DFT results

Li2AgGe (R-3m), at 6 GPa by r2SCAN -> V/N 14.0 A^3/atom; vs observed: Li2AgGe (R-3m) at ambient pressure: volume 15.20 Å³/atom (150 K, diffraction)
GaAlPSb (Pmm2) by PBEsol -> V/N 24.3 A^3/atom